DFT results

- Nb₂SrBa₃O₉ (P3̄m1), ε_[0001] = -2%, uniaxial: PET-MAD-S 1.6 (machine-learned potential) atomic volume 15.5 Å³ per atom [experiment: unstrained Nb2SrBa3O9 (P63/mmc): volume 16.33 Å³/atom (diffraction)]
- Sn₃VS₄Se₄ (P3̄m1): PBE+D3(BJ) atomic volume 22.4 Å³ per atom
- Ti2SiGeN4O2 (P1), +1% biaxial strain in the (001) plane: r2SCAN+rVV10 hole conductivity effective mass (directional harmonic mean) 1.763 mₑ
- CaHgOS (P63mc), +1.6% biaxial strain in the (0001) plane: PBEsol energy difference ΔE with respect to the unstrained lattice 3.331 meV/atom, average in-plane stress (tensile positive) 1.693 GPa
- PtIrGeSi (Pm), (001) plane strained biaxially by -3%: PBE lattice constant a 5.375 Å, b lattice parameter 3.530 Å, cell length c 6.411 Å, volumetric mass density 13.32 g/cc, mean NN distance 2.426 Å, shortest Si–X distance (X in the first shell) 2.388 Å
- HfTi2N3 (P-3m1), -0.5% uniaxial strain along [0001]: PBEsol atomic volume 10.0 Å³ per atom
- MoTi₂ZrN₄ (R3m), at 3 GPa: PBE change in cell volume -1.054 %
- tolbachite (CuCl2) (C2/m): rev-vdW-DF2 magnetization M 0.31 μ_B/atom